ZrVNi2Ge4 (space group P4mm), keeping the ZrTiNi2Ge4 lattice / PBEsol / density of states within about 0.2 eV of the Fermi energy 0.753 states/eV per atom / spin polarization around the Fermi energy -8.99 % / largest on-site spin moment 0.466 μ_B
hexagonal LiO (space group P63/mmc), started as P63/mmc / RPA@r2SCAN / formation energy per atom -1.60 eV per atom [experiment: formation enthalpy = -151.2 kcal/mol for Li2O2 (298 K)]
C26H10F2N4S2 (space group P-1), at 1 GPa / HSE06+D3 / average volume per atom 10.7 Å³/atom [experiment: C26H10F2N4S2 (P-1) at ambient pressure: volume = 11.63 Å³/atom (298 K, diffraction)]
FeCoPt (space group P63/mmc), under 4.5 GPa / LDA / average volume per atom 11.9 Å³/atom
Zn2Ge2PAs3 (space group C2) / PBEsol / formation energy per atom -0.14 eV per atom
Y5P4S (space group Immm) / r2SCAN / average volume per atom 22.6 Å³/atom
brannerite-type ZnV2O6 (space group C2/m) / HSE06 / calculated bandgap energy 3.63 eV [experiment: band gap = 2.09 eV (powder, diffuse reflectance)]
Y5S7 (space group C2/m) / HSE06 / calculated bandgap energy 0.00 eV
HfTi5C4 (space group P3m1), under 16 GPa / r2SCAN+SOC / density of states within about 0.2 eV of the Fermi energy 0.288 states/eV per atom
beta-NbPt3, under 5 GPa / SG4 / density of states within about 0.4 eV of the Fermi energy 0.512 states/eV per atom
CdSnO2 (space group Pmn21), +0.75% uniaxial strain along [010] / r2SCAN+rVV10 / lattice constant a 3.263 angstrom / unit cell dimension b 11.38 angstrom / c-axis lattice parameter 3.347 angstrom / theoretical density 7.032 g/cm³ / nearest-neighbor distance averaged over all atoms 2.246 angstrom / shortest Sn nearest-neighbour distance 2.161 angstrom
MgZrCoIn (space group F-43m), keeping the MgZrIrIn lattice / PBEsol (remark: doubtful) / stiffness matrix element C11 120.2 GPa / stiffness matrix element C12 73.69 GPa / largest on-site spin moment 0.000 μ_B